DFT results

With r2SCAN+U, we obtain for InCrO3 in No. 148 (remark: the magnetic order is undecided) a magnetic moment of 0.60 μB per atom.

With r2SCAN+rVV10, we obtain for CoPtS2Br2 in P-3m1 an E_f of -0.52 eV/atom.

Calculations on La9Ni2Te8 in R-3m with r²SCAN yield an E_f of -1.57 eV/atom.

With r2SCAN+U, we obtain for Li2CrCl4 in No. 64 a mean atomic volume of 19.5 A^3/atom. Measurements on Li2CrCl4 (C2/c) find a volume of 20.39 Å³/atom (diffraction).

Calculations on AuIBr in No. 2 with optB86b-vdW yield a mean atomic volume of 30.5 A^3/atom.

With DD-r2SCANH with spin-orbit coupling, we obtain for NaBaAs in No. 189 a DD-r²SCANH direct–fundamental gap difference Eg,dir − Eg of 0.00 eV.

With PBEsol+DMFT at 600 K, we obtain for NiFe2F6 in No. 12 (double counting: following, kelvin: 600) a magnetic-ion character at the poorer band edge in DMFT, set to 0 if gapless or if a wide band determines the gap of 88 %.

With HSEsol, we obtain for CdGa2Te4 in No. 121 a calculated band gap of 1.20 eV.

Calculations on Tl2HgGeTe4 in No. 121 with PBEsol yield a fully quasi-harmonic average linear thermal expansivity at 300 K using the PBEsol functional of 36.6 ×10⁻⁶ K⁻¹ and a magnitude ratio of negative to positive mode contributions to the CTE at 300 K (PBEsol) of 1 %.

Calculations on TiNbRu2 in No. 166 with PBE yield an E_f of -0.46 eV/atom.

Calculations on Sr2CrCl6 in No. 2 with r2SCAN+rVV10 yield a mean atomic volume of 27.1 A^3/atom.

Calculations on TiAuGa in No. 216 with r²SCAN yield a magnetic moment of 0.00 μB per atom.

With r²SCAN, we obtain for Rb2SnO2 in P212121 a magnetic moment of 0.00 μB per atom.

Calculations on NbCoBe4 in No. 65 with r²SCAN yield a ρ of 5.22 g/cm³, an E_coh of 4.59 eV/atom and a total density of states (TDOS) at EF of 0.40 per eV per atom.

Calculations on AcOF in No. 166 with HSE06 yield a calculated lowest direct bandgap of 5.87 eV.

With PBEsol+U+V (U and V by linear response), we obtain for MnP2O5F2 in No. 5 a largest atomic magnetic moment from PBEsol+U+V of 4.10 Bohr magnetons.